First-principles data

PtSSe (P2₁/m, No. 11), sheet, layer count 1 by r2SCAN+D3(BJ) -> E_vac − E_VBM 6.17 eV
wurtzite AsIn(11-20) (P6₃mc, No. 186), t_film = 6.5 Å by GGA-PBE -> E_vac − E_VBM 5.21 eV; vs experimental value: AsIn (F-43m): ionisation energy = 5.3 eV (photoemission threshold)
HfTe₅, sheet by r2SCAN+rVV10 (remark: doubtful: the k-points may have missed a band edge, or a crossing of bands) -> E_vac − E_VBM 4.48 eV
ordered GeS₀.₅Se₀.₅ (Pmc2₁, No. 26), sheet, layer count 1 by DFT-LDA -> E_vac − E_VBM 4.64 eV; vs experimental value: GeS0.5Se0.5 (alloy, Pnma): ionisation energy = 5.6 eV (XPS)
ordered ZnS₀.₅Se₀.₅(11-20) (R3m, No. 160), t_film = 7.9 Å by HSE06@PBE -> E_vac − E_VBM 6.63 eV
chalcopyrite As₂CdSn(110) (I-42d, No. 122), t_film = 6.5 Å by GGA-PBEsol -> E_vac − E_VBM 4.98 eV
rocksalt MgSe(001), t_film = 16.3 Å by r²SCAN -> E_vac − E_VBM 5.52 eV
orthorhombic Ag₂Se(100), t_film = 9.0 Å by GGA-PBEsol -> E_vac − E_VBM 5.27 eV
Mo₂SSe₆TeW₂, sheet by HSE (remark: doubtful) -> E_vac − E_VBM 5.62 eV
WZ AlAs(11-20), t_film = 10.0 Å by GGA-PBEsol -> E_vac − E_VBM 5.47 eV; vs experimental value: AlAs (F-43m): ionisation energy = 6 eV
Al4N3P (P3m1), (11-20) surface, 8.2 Å film by r²SCAN -> E_vac − E_VBM 4.59 eV
GaSe(11-20) (P6₃/mmc, No. 194), t_film = 7.7 Å by GGA-PBE -> E_vac − E_VBM 5.00 eV; vs experimental value: GaSe (P-6m2): ionisation energy = 5.4 eV (ultraviolet photoemission in ultrahigh vacuum)